Simulation summary

Calculations on Mg3Cd2ZnS6 in P3m1 with PBEsol yield a ΔHf of -1.05 eV atom⁻¹. With HISS, we obtain for Au2P2Se3O in #8 a DOS within ~0.2 eV of EF of 0.126 states/eV per atom. With WC, we obtain for ZnTe in I4/m a computed min. direct gap of 1.100 eV. As measured, ZnTe (F-43m) has a band gap of 2.26 eV (298 K). Calculations on ordered MgS0.8Se0.2 in #160 with HSE06 yield a density of 2.333 g/cm^3, a mean nearest-neighbour distance of 2.461 Å, a cell length a of 4.043 Å, a c of 49.58 Å and an average Mg-site bond length (4 nearest neighbors) of 2.478 Å. With HSE06, we obtain for Nb2C in #164 (+1.6% biaxial strain in the (10-10) plane) (remark: without LO-TO splitting) a highest Γ-point phonon frequency of 651 cm⁻¹. Calculations on ordered Mg0.4Cd0.6Se0.4S0.6 in #8 with PBEsol yield an electron effective mass m* of 0.15 m_e. With MACE-MPA-0 (machine-learned potential), we obtain for ordered Sr2Cd0.5Hg0.5PAs in #6 (remark: without LO-TO splitting) a highest Γ-point phonon frequency of 311 cm⁻¹. With HSE12, we obtain for CV2 in #164 (+3% uniaxial strain along [0001]) a DOS within ~0.2 eV of EF of 0.245 states/eV per atom, an E_strain of 13.43 meV/atom and an applied uniaxial stress (σ > 0 for tension) of 12.34 GPa. Calculations on LiFeBa2 in #160 with r2SCAN yield a largest on-site spin moment of 3.184 Bohr magnetons. Calculations on MAX-phase GaV2N with PET-OMAD-S (machine-learned potential) yield a ΔHf of -0.92 eV atom⁻¹. With HLE16, we obtain for chalcopyrite-type ZnGeP2 (+3.38% shear strain between [100] and [001]) an average high-frequency dielectric constant of 9.054 and a zero-frequency electronic refractive index (directional average) of 3.009. As measured, unstrained ZnGeP2 (I-42d) has a refractive index of 3.14 (at 2300 nm). As measured, unstrained ZnGeP2 (chalcopyrite, I-42d) has an electronic permittivity of 10.07. Calculations on Ni3Zn3Ga in R-3m with r2SCAN yield an atomic volume of 12.9 Å^3/atom. With HSE06, we obtain for CaAu2SiSTe3 in Cm an electron effective mass m* of 0.14 m_e. With MS-PBEl, we obtain for HfGeTe in #129 a computed energy gap of 0.00 eV. With DD-r2SCANH, we obtain for MgZn3O4 in P-43m (at 6 GPa) a computed min. direct gap of 4.022 eV. Experiment gives Mg0.25Zn0.75O (alloy, wurtzite, P63mc) a band gap of 3.8 eV (film, 300 K, optical absorption). With r2SCAN+SOC, we obtain for CuIn2Pd5 in #139 an atomic volume of 15.6 Å^3/atom. With r2SCAN+D4, we obtain for GaLa4Mg in #123 (remark: doubtful) a DOS within ~0.2 eV of EF of 1.292 states/eV per atom. With PBEsol, we obtain for AuPtCoMn in #47 (remark: not the ground state) a ΔHf of 0.00 eV atom⁻¹. Calculations on ordered CdNSe1.5S1.5 in #1 with HSE06+D3(BJ) yield a computed energy gap of 0.00 eV. Calculations on PdRhTa2 in #123 with PET-OMat-S (machine-learned potential) yield a wavenumber of the lowest-lying optical phonon at the Brillouin zone centre (negative if imaginary) of 94.87 cm⁻¹. With MACE-MPA-0+D3(BJ) (machine-learned potential), we obtain for FeO2 in #102 (+0.8% uniaxial strain along [100]) a highest zone-center phonon frequency of the computed cell of 476.1 cm⁻¹, an E_strain of -0.012 meV/atom and an applied uniaxial stress (σ > 0 for tension) of 0.001 GPa. Calculations on MgCr2SnO6 in R3 with PBEsol yield a wavenumber of the lowest-lying optical phonon at the Brillouin zone centre (negative if imaginary) of 189.1 cm⁻¹. With PBEsol, we obtain for ScPOTeSe2 in P1 a B0 of 23 GPa. Calculations on IrSn2 in Fm-3m with HSE06 (remark: without LO-TO splitting) yield a highest Γ-point phonon frequency of 153 cm⁻¹. Calculations on AlClI2 in #1 with r2SCAN+D3(BJ) yield a highest zone-center phonon frequency of the computed cell of 361.7 cm⁻¹. With PBEsol, we obtain for PtLaAs in #109 a DOS within ~0.2 eV of EF of 0.486 states/eV per atom, a Hill-averaged shear modulus GH of 41.13 GPa, a Hill-averaged Young's modulus of 110.6 GPa, a C11 of 164.6 GPa, a C12 of 85.61 GPa and a C13 of 89.24 GPa. With PBEsol, we obtain for V2WZr in #225 an atomic volume of 15.5 Å^3/atom. With PBEsol+D3, we obtain for K4H2ClBr in #10 (+3% biaxial strain in the (001) plane) a wavenumber of the lowest-lying optical phonon at the Brillouin zone centre (negative if imaginary) of 46.30 cm⁻¹. With PET-OMat-S (machine-learned potential), we obtain for Ni3YSi2 in #65 an atomic volume of 13.8 Å^3/atom. With PBEsol, we obtain for In2TlCs3O6 in #12 a hole effective mass (harmonic mean over directions) of 1.579 m_e, a Hill-averaged shear modulus GH of 38.25 GPa, a Hill-averaged Young's modulus of 100.2 GPa, a highest zone-center phonon frequency of the computed cell of 437.5 cm⁻¹, a mixing enthalpy with respect to R-3m CsTlO2 and R-3m CsInO2 of 0.921 meV/atom and a Voigt-Reuss-Hill Poisson ratio ν_VRH of 0.310. Calculations on Nb3W2Mo in P2/m with PET-OMat-S (machine-learned potential) yield an atomic volume of 17.1 Å^3/atom. With PBEsol, we obtain for YCaGe2 in #38 (on the lattice of CaYSi2) a DOS within ~0.2 eV of EF of 0.534 states/eV per atom, an avg. Fermi velocity vF of 3.714 10⁵ m/s, a direction-averaged Drude plasma frequency of 3.399 eV and a direction-averaged ρλ of 18.76 10⁻¹⁶ Ω m².